Computed values

Formula	Symmetry	Case	measured	Theory	Remark	Result
Mo$_3$WS$_3$Te$_5$	Pm, no. 6	-	-	DFT-LDA	-	harmonic mean of the directional hole effective masses 2.129 m_e
GaIn$_3$Te$_2$Se$_2$	F222, no. 22	-2% uniaxial deformation along [001]	-	rev-vdW-DF2	-	computed E$_g$ 0.0 eV
Mo2Ru3	P-3m1	-	-	DFT (r2SCAN)	-	volume per atom 15 Å³/atom
rhombohedral elemental antimony	-	ε$_{biax}$ = +1.5% in the (0001) plane	-	PET-MAD-S 1.6 (machine-learned potential)	-	softest optical mode frequency at q = 0 (negative if unstable) 112.3 1/cm
ZnMnS$_2$	Cm, no. 8	(001) biaxial strain, ε$_∥$ = +1.5%, ε$_⊥$ = 0	-	DFT (PBEsol)	doubtful	electron effective mass m* 1.96 m_e
Ge2Pb3C3Sn2	R3m	-	-	DFT-LDA	-	ΔH$_f$ 1.0 eV atom⁻¹
PdBi	P6$_3$/mmc, no. 194	+1.6% uniaxial deformation along [1$\bar{1}$00]	unstrained PdBi (P63/mmc): a = 4.23, c = 5.69 Å (diffraction); unstrained PdBi (sobolevskite, P63/mmc): density = 11.88 g/cm³ (X-ray density)	DFT (PBEsol)	-	lattice parameter along the a axis 4.304 angstrom; unit-cell edge length c 5.597 angstrom; crystallographic density D$_x$ 11.82 g/cm3; average distance from each atom to its closest neighbor 2.817 angstrom; smallest first-neighbour distance of palladium 2.799 angstrom; longest Pd bond length in the first coordination shell 2.845 angstrom
ordered Hf$_{0.5}$Zr$_{0.5}$O$_2$	P$\bar{4}$m2, no. 115	-	-	GW (G0W0@PBE)	-	computed E$_g$ 5.8 eV